{"formula": "orthorhombic Sc2ZrO", "sg": "Cmmm, orthorhombic", "xc": "r2SCAN+D3(BJ)", "atomic volume [A^3/atom]": 17.3}
{"formula": "Cd2HgZn3Te6", "sg": "P31m", "xc": "B1WC", "atomic volume [A^3/atom]": 30.8}
{"formula": "4H-SiC", "xc": "GGA-PBEsol", "atomic volume [A^3/atom]": 10.3, "experiment": "SiC (R3m): volume = 10.33 Å³/atom (diffraction)"}
{"formula": "cubic Ra2SrPtO6", "sg": "Fm-3m, cubic", "xc": "PET-MAD-S 1.6 (machine-learned potential)", "atomic volume [A^3/atom]": 16.3}
{"formula": "NiAgAl3", "sg": "R3m", "xc": "r2SCAN meta-GGA", "atomic volume [A^3/atom]": 14.9}
{"formula": "tetragonal Nb3Cu2", "sg": "I4/mmm, tetragonal", "xc": "GGA-PBEsol", "atomic volume [A^3/atom]": 15.3}
{"formula": "CoAl3", "sg": "P-3m1", "xc": "EAM (force field)", "atomic volume [A^3/atom]": 14.1}
{"formula": "tetragonal PdCu8", "sg": "I4/mmm, tetragonal", "xc": "GGA-PBEsol", "atomic volume [A^3/atom]": 11.7}
{"formula": "monoclinic Zr2TiPdTe8", "sg": "Pm, monoclinic", "xc": "rVV10", "atomic volume [A^3/atom]": 29.7}
{"formula": "monoclinic TaTiNb22", "sg": "C2/m, monoclinic", "xc": "r2SCAN meta-GGA", "atomic volume [A^3/atom]": 18.0}
{"formula": "orthorhombic Sn2SbSe4", "sg": "Fdd2, orthorhombic", "xc": "PET-OMAD-S (machine-learned potential)", "atomic volume [A^3/atom]": 27.7}
{"formula": "L12-ordered Au3Cu", "xc": "r2SCAN meta-GGA", "atomic volume [A^3/atom]": 16.1, "experiment": "volume = 17.07 Å³/atom (diffraction)"}
{"formula": "tetragonal LaCu2O4", "sg": "I4_1/a, tetragonal", "xc": "MACE-MPA-0 (machine-learned potential)", "atomic volume [A^3/atom]": 12.3}
{"formula": "Nb2Si2BiSb", "sg": "P4mm", "xc": "GGA-PBEsol", "atomic volume [A^3/atom]": 18.5}
{"formula": "trigonal Hf2ZrRu9C3", "sg": "P-3m1, trigonal", "xc": "r2SCAN meta-GGA", "atomic volume [A^3/atom]": 13.4}
{"formula": "orthorhombic RbKS", "sg": "Pnma, orthorhombic", "xc": "HSE06 hybrid DFT", "atomic volume [A^3/atom]": 32.9}